DFT results

PBEsol predicts that Ti3HfCN3 (P4mm) has an a-axis lattice constant of 3.053 Å, a length of lattice vector c of 8.655 Å, a crystallographic density D_x of 7.744 g/cm³ and an avg. NN distance r_NN of 2.094 Å.
As measured, IrAl (Pm-3m) at ambient pressure has a = 2.983 Å (powder). As measured, IrAl (Pm-3m) at ambient pressure has a density of 13.709 g/cm³ (X-ray). PBEsol predicts that B2 IrAl (Pm-3m) (at 4 GPa) has an a-axis lattice constant of 2.974 Å, a crystallographic density D_x of 13.84 g/cm³, an avg. NN distance r_NN of 2.575 Å, a smallest first-neighbour distance of aluminum of 2.575 Å, a first-shell Al bond distance (max.) of 2.575 Å and a volumetric change of -1.554 %.
In experiments on GeTe (R3m) at ambient pressure, the density is 6.14 g/cm³. In experiments on GeTe (rhombohedral distorted rocksalt, R3m) at ambient pressure, a = 4.165, c = 10.67 Å (309 K, hexagonal setting, neutron powder diffraction). PBEsol gives alpha-germanium monotelluride (at 3 GPa) an a-axis lattice constant of 4.103 Å, a length of lattice vector c of 10.18 Å, a crystallographic density D_x of 6.721 g/cm³, an avg. NN distance r_NN of 2.817 Å, a smallest first-neighbour distance of germanium of 2.817 Å and a first-shell Ge bond distance (max.) of 3.017 Å.
Experiment gives unstrained MgCN2 (R-3m) a = 3.273, c = 14.128 Å (powder X-ray diffraction). r2SCAN predicts that magnesium cyanamide (MgCN2) (R-3m, No. 166) (-1.2% biaxial strain in the (0001) plane) has an a-axis lattice constant of 3.216 Å, a length of lattice vector c of 14.18 Å, a crystallographic density D_x of 2.523 g/cm³, an avg. NN distance r_NN of 1.463 Å, a smallest first-neighbour distance of nitrogen of 1.225 Å and a first-shell N bond distance (max.) of 1.225 Å.
In the lab, Na3P (P63/mmc) shows a = 4.98, c = 8.797 Å (Na3As type) and a density of 1.75 g/cm³ (Na3As type, X-ray density). PBEsol predicts that hexagonal sodium phosphide (P6_3/mmc, No. 194) has an a-axis lattice constant of 4.915 Å, a length of lattice vector c of 8.750 Å, a crystallographic density D_x of 1.813 g/cm³, an avg. NN distance r_NN of 2.861 Å, a smallest first-neighbour distance of sodium of 2.838 Å and a first-shell Na bond distance (max.) of 3.206 Å.
PBEsol gives HgCd2S3 (I-4m2, No. 119) an a-axis lattice constant of 4.142 Å, a length of lattice vector c of 17.51 Å, a crystallographic density D_x of 5.765 g/cm³ and an avg. NN distance r_NN of 2.530 Å.
In the lab, K3AuO (Pm-3m) shows a = 5.24 Å (diffraction). r2SCAN predicts that K3AuO (Pm-3m) has an a-axis lattice constant of 5.229 Å, a crystallographic density D_x of 3.837 g/cm³, an avg. NN distance r_NN of 2.831 Å, a smallest first-neighbour distance of potassium of 2.614 Å and a first-shell K bond distance (max.) of 2.614 Å.
In the lab, RuTi (Pm-3m) shows a = 3.067 Å (B2). PBEsol gives B2 RuTi an a-axis lattice constant of 3.046 Å, a crystallographic density D_x of 8.751 g/cm³ and an avg. NN distance r_NN of 2.638 Å.